Computed values

At the r2SCAN+D3(BJ) level, monoclinic Te4AsP3Se2 (Cm, no. 8) shows a cell volume per atom of 25.4 Å³ per atom.

At the HSE03 level, Ta2NbTiS8 (Pmm2) shows a calculated band-gap energy of 0.00 eV.

At the r2SCAN level, rhombohedral HfSi6C2Ge5 (R3m, no. 160) (remark: without LO-TO splitting) shows a top zone-centre optical mode of 721 cm-1.

According to PET-MAD-S 1.6 (machine-learned potential), tetragonal LaLuCu2O2Se2 (P4mm, no. 99) (-1.6% uniaxial deformation along [100]) has an E_strain of 1.748 meV atom⁻¹ and a uniaxial normal stress (compression negative) of -2.112 GPa.

According to HSE06+D3(BJ), rhombohedral Bi2Se3 (R-3m, no. 166) (+1.2% uniaxial deformation along [11-20]) has a cell volume per atom of 27.4 Å³ per atom. As measured, unstrained Bi2Se3 (R-3m) has a volume of 28.38 Å³/atom (diffraction).

According to r2SCAN, monoclinic KSc2NbO6 (C2/m, no. 12) has a D_calc of 4.204 g cm⁻³, a mean nearest-neighbor separation of 2.034 Å, a unit cell dimension a of 12.12 Å, a unit-cell edge length b of 5.358 Å, a c-axis lattice parameter of 8.103 Å and a lattice parameter β (conventional cell) of 107.3 °.

At the rVV10 level, alpha-PbO ((110) biaxial strain, ε = -1.5%) shows a lowest optical-branch frequency at the BZ center (negative for an imaginary mode) of 81.61 cm-1.

At the r2SCAN+D4 level, orthorhombic CdBeSSe (Pmn21, no. 31) ((001) biaxial strain, ε = +1.6%) shows an average ε∞ of 5.622 and a polarization-averaged long-wavelength refractive index of 2.371.